DFT results

- AlO3Sc in Pm-3m, no. 221: revPBE enthalpy of formation -2.6 eV per atom
- Al4Co2PtRu in Cmmm, no. 65, under biaxial strain of -0.5% in the (001) plane: DFT-PBEsol mean atomic volume 12 Å^3/atom
- zirconium orthosilicate (ZrSiO4) in P312, no. 149: revPBE theoretical electronic band gap 5.1 eV [measured: ZrSiO4 (phase not stated): band gap = 6.5 eV (approximate)]
- C2GeTi3 in P6_3/mmc, no. 194, -3% [1-100] uniaxial strain, lateral dimensions fixed: PET-OMAD-S (machine-learned potential) strain energy 11.43 meV/atom, applied uniaxial stress (σ > 0 for tension) -10.47 GPa
- AlBGaP3 in C222_1, no. 20, under +1.5% shear between [010] and [001]: PBE0@PBE theoretical minimum vertical band gap 2.745 eV
- orthorhombic iron diselenide, ε_[001] = -1.5%, uniaxial: GW (G₀W₀@PBE) (remark: doubtful: the step to a band edge, which was taken from another method's bands, may not hold here) theoretical electronic band gap 0.6 eV [measured: unstrained FeSe2 (Pnnm): band gap = 0.9 eV]
- Li3W4O12 in Im-3m: DFT-PBEsol lowest optical phonon frequency at Γ (imaginary shown as negative) -173.9 cm⁻¹
- hcp Nb in P63/mmc: DFT (LDA) mean atomic volume 18 Å^3/atom [measured: Nb (Im-3m): volume = 18.56 Å³/atom (diffraction)]
- Ga5AlAs6 in Cm: HSE06@PBE theoretical electronic band gap 1.3 eV
- cobalt monosilicide (CoSi) in Pmmn, no. 59: DFT-PBEsol net magnetization 0.2 μB per atom
- Zr2PtCu in P4/mmm: DFT-PBE theoretical electronic band gap 0.0 eV
- ordered Mg0.25Cd0.75S0.5Te0.5 in P3m1, no. 156, at the lattice parameters of MgZn3S2Te2: DFT-PBE mean nearest-neighbour (NN) spacing 2.513 Å, mean Cd-site bond distance (CN = 4) 2.611 Å
- ordered NaTa0.5Nb0.5O3 in P4/m, no. 83: DFT-PBE (remark: doubtful) electron effective mass m* 0.43 mₑ
- BaPbSn2O6 in P4/mmm: r2SCAN+rVV10 mean atomic volume 14 Å^3/atom
- Ge2Pt7Si2 in P3m1, no. 156, at the lattice parameters of Co7Ge2Si2: vdW-DF2 DOS within ~0.4 eV of E_F 0.248 states/eV per atom
- Au2Ca2Pb in P4/mbm, no. 127, ε_[110] = +1%, uniaxial: DFT-r2SCAN mean atomic volume 25 Å^3/atom [measured: unstrained Au2Ca2Pb (P4/mbm): volume = 24.72 Å³/atom (293 K, diffraction)]